## K4Mg2TiNiAs4 (I222, orthorhombic)
DFT (r2SCAN) results
atomic volume: 25 Å3/atom

## GaAsHI (P3m1, trigonal)
r2SCAN+rVV10 results
atomic volume: 25 Å3/atom

## Be2TeSe (I-42d, tetragonal)
hybrid DFT (HSE06) results
atomic volume: 20 Å3/atom

## TiMoN2 (R-3m, rhombohedral)
DFT (r2SCAN) results
atomic volume: 10 Å3/atom

## Ba3Mg4Cd2As6 (I4/mmm, tetragonal)
HSE06+D3 results
atomic volume: 24 Å3/atom

## Y5Th3B20 (P1, triclinic)
DFT (r2SCAN) results
atomic volume: 13 Å3/atom

## tristrontium tungstate (Pnma, orthorhombic)
r2SCAN+U results
atomic volume: 14 Å3/atom

## NaPrCd2S4 (P-3m1, trigonal)
DFT (r2SCAN) results
atomic volume: 25 Å3/atom

## cadmium silicon arsenide (Pna2_1, orthorhombic)
HSEsol results
atomic volume: 23 Å3/atom

## CaBiGaTiO6 (Pc, monoclinic)
r2SCANh results
atomic volume: 11 Å3/atom

## Bi5V3O15 (P1, triclinic)
r2SCAN+U results
atomic volume: 14 Å3/atom

## Zr2Nb4In (Cmmm)
r2SCAN+rVV10 results
atomic volume: 20 Å3/atom

## LiLa2Mg16 (R3m, rhombohedral)
DFT (r2SCAN) results
atomic volume: 25 Å3/atom

## CuPtCrO4 (P4122)
r2SCAN+U results
atomic volume: 11 Å3/atom

## germanium monosulfide (C2/m, monoclinic)
r2SCAN+D4 results
atomic volume: 24 Å3/atom
experimental value: GeS (Pnma): volume = 20.48 Å³/atom (diffraction)

## Ir2TeO6 (P4_2/mnm, tetragonal)
DFT (r2SCAN) results
atomic volume: 11 Å3/atom

## SrSb2Te2Se8 (C222_1, orthorhombic), treated as non-magnetic
DFT (r2SCAN) results
atomic volume: 32 Å3/atom

## Na2MgIn3Te6 (R-3m, rhombohedral)
r2SCAN+rVV10 results
atomic volume: 29 Å3/atom

## MgCu3Zn2 (P4/mmm, tetragonal)
DFT (r2SCAN) results
atomic volume: 13 Å3/atom

## BaTiOF4 (C2/c, monoclinic)
r2SCANh results
atomic volume: 15 Å3/atom
experimental value: BaTiOF4 (Pbcm): volume = 14.02 Å³/atom (diffraction)

## ZnGaGeN3 (Cc, monoclinic)
hybrid DFT (HSE06) results
atomic volume: 11 Å3/atom

## NiPd4O5 (Cccm)
r2SCAN+U results
atomic volume: 12 Å3/atom

## K3Bi2InS6 (R3m)
r2SCAN+rVV10 results
atomic volume: 27 Å3/atom

## Mn2Al8C5 (R-3m, rhombohedral)
DFT (r2SCAN) results
atomic volume: 13 Å3/atom

## Cs5GeSbAs2 (Pnma, orthorhombic)
hybrid DFT (HSE06) results
atomic volume: 44 Å3/atom

## NaPbAt3 (Imm2, orthorhombic)
r2SCAN+rVV10 results
atomic volume: 42 Å3/atom

## Ta6WMnFe8Sb8 (F-43m, cubic)
DFT (r2SCAN) results
atomic volume: 17 Å3/atom

## BaCu2Ge2O7 (Pnma, orthorhombic)
r2SCAN+U results
atomic volume: 14 Å3/atom
experimental value: volume = 13.83 Å³/atom (diffraction)

## PtSn3Se4S4 (R-3m)
r2SCAN+rVV10 results
atomic volume: 24 Å3/atom

## CsScBr4 (P2_1/c, monoclinic)
hybrid DFT (HSE06) results
atomic volume: 40 Å3/atom

## Sr4Cu2O7 (C2/m)
r2SCAN+U results
atomic volume: 14 Å3/atom

## TlSbSiO5 (R-3, rhombohedral)
r2SCAN+rVV10 results
atomic volume: 16 Å3/atom